DFT results

[HSE06] MnSe (space group P63mc): calculated minimum direct band gap = 3.37 eV; vs lab value: MnSe (P63mc): band gap 3.5 eV (nanostructure, optical gap)
[r2SCAN+U] Ra2CePtO6 (space group P63/mmc): density = 9.02 g/cc, signed distance to the hull of all other phases (positive above) = 20 meV/atom
[r2SCAN+rVV10] FrScO2 (space group P4/nmm): elastic shear modulus = 24 GPa, Young's modulus E = 62 GPa
[r2SCAN+rVV10] Sr3BeO4 (space group Pnma): heat of formation = -3.01 eV per atom
[r2SCAN+rVV10] TlBO3 (space group C2/c): heat of formation = -1.69 eV per atom
[r2SCAN, averaged at 300 K, over all directions] ZnBeO2 (space group Pna21): avg. m_h* = 2.36 mₑ
[r2SCAN] MnOs2 (space group Cmcm): bulk modulus B = 280 GPa
[r2SCAN] Fe3Co4Al (space group P4/mmm): bulk modulus B = 203 GPa
[r2SCAN] Ru2RhGe3 (space group P212121), (210) face: γ_surf = 1.50 J m-2
[r2SCAN+U] GeV2O6 (space group P-1) (remark: the magnetic order is undecided): site magnetic moment (max.) = 0.81 Bohr magnetons, spontaneous magnetization = 0.25 T, energy of the lowest non-ferromagnetic order relative to the ferromagnetic state = 0.0 meV per magnetic atom
[r2SCAN] CoIrGe (space group Pnma): heat of formation = -0.10 eV per atom
[r2SCAN] OsBeSi (space group P3112): density = 11.11 g/cc, signed distance to the hull of all other phases (positive above) = 11 meV/atom, atomization energy per atom = 6.03 eV per atom
[r2SCAN] Cs2HfO2(O2) (space group Cmcm): volume = 19.5 Å³/atom
[r2SCAN] FeAlB (space group Cmcm), (010) face: E_vac − E_F = 4.01 eV
[r2SCAN+rVV10] Na2Zn5S6 (space group P-4m2): heat of formation = -1.03 eV per atom
[HSE06] Y3Al3V2O12 (space group Ia-3d): heat of formation = -3.32 eV per atom
[r2SCAN+U+rVV10] CuMg(OH)4 (space group P21/c): density = 3.37 g/cc, signed distance to the hull of all other phases (positive above) = 30 meV/atom
[r2SCAN] Al2TiO5 (aluminum titanate) (space group Pnma): volume = 10.2 Å³/atom
[HSE06] Ba3Zr2O7 (space group I4/mmm): calculated energy gap = 4.69 eV
[r2SCAN+rVV10] Rb2WO(O2)F4 (space group Cmc21): density = 4.77 g/cc, signed distance to the hull of all other phases (positive above) = 82 meV/atom, atomization energy per atom = 4.77 eV per atom
[r2SCAN] MoOsB4 (space group Pmma): bulk modulus B = 327 GPa
[r2SCAN] Zr3WRe5 (space group Cmcm), (310) face: E_vac − E_F = 3.90 eV
[r2SCAN] Zr2Co2Ga3Al7 (space group Pma2), (001) face, slab: large: r²SCAN ΔE_ads(H) = -0.15 eV, r²SCAN ΔE_ads(N) = -1.15 eV, E_ads(H) − E_ads(N) (r2SCAN) = 0.99 eV
[r2SCAN] BaTm2O4 (space group P-6): separation between the STH level and the top of the valence band = 1.92 eV, energy gain upon hole self-trapping = 0.67 eV
[r2SCAN] Ti2PdSn (space group I4/mmm): density = 7.72 g/cc, signed distance to the hull of all other phases (positive above) = 5 meV/atom, atomization energy per atom = 4.70 eV per atom, density of states at the Fermi energy = 0.68 per eV per atom
[r2SCAN] Nb3Ga (space group P4/mmm), (100) face: γ_surf = 1.97 J m-2
[r2SCAN+rVV10] KSc4Zr4Nb2C9F2 (space group R3m): magnetic moment per atom = 0.00 μB per atom
[r2SCAN+rVV10] Zn3BeTe4 (space group Pmn21): volume = 26.6 Å³/atom
[HSE06] Ba3In6Al6Si6O32F2 (space group P-1): calculated energy gap = 3.90 eV
[r2SCAN] CsGaSe2 (space group I-42d): density = 4.61 g/cc, atomization energy per atom = 3.24 eV per atom
[the study of a defect (r2SCAN, against HSE06's band edges)] Li3PaSe4 (space group P2/c), As on Se's site: defect formation energy E_f (E_F at midgap, most favorable chemical potentials) = 1.10 eV
[r2SCAN+rVV10] half-Heusler ZrNiGe (space group F-43m), anion: Ge: energy change on hydrolysis to give GeH4 = -1.37 eV per H₂O